Computed values

MgIr2Sn2 (P-3m1) by AM05 -> volume 19 Å³ per atom
Cs6AgAuS2 (P-6m2) by PBEsol -> volume 50 Å³ per atom
NiPt (Pmma), at 6 GPa by r²SCAN -> volume 13 Å³ per atom
CsLi3Ta4O12 (Im-3) by r²SCAN -> volume 12 Å³ per atom
rhombohedral perovskite lanthanum aluminium oxide by MS1 -> volume 11 Å³ per atom [expt.: volume 10.85 Å³/atom (diffraction)]
SbAl4PAs4 (Imm2) by MACE-MPA-0 (machine-learned potential) -> volume 24 Å³ per atom
SnCd3Se4 (Pmmm) by PET-OMat-S (machine-learned potential) -> volume 25 Å³ per atom
K2InSbI6 (R3) by PBEsol -> volume 44 Å³ per atom
HfSi5C3Ge3 (P3m1) by PET-MAD-S 1.6 (machine-learned potential) -> volume 15 Å³ per atom
CaPdAlGe (R3m) by vdW-DF2 -> volume 23 Å³ per atom
Sc4Fe2O (I4/mmm) by r²SCAN -> volume 18 Å³ per atom
Fe6Co2MnNi (P4mm), P4mm order with 0% unlike pairs by r²SCAN -> volume 12 Å³ per atom
SiHBr3 (P63), at 8 GPa by r2SCAN+D3(BJ) -> volume 21 Å³ per atom
RuCu3Al6 (P3m1) by GAM -> volume 15 Å³ per atom
HfZrCr4 (P-3m1) by HISS -> volume 14 Å³ per atom
HfTiAsSb (P63mc) by PET-MAD-S 1.6 (machine-learned potential) -> volume 21 Å³ per atom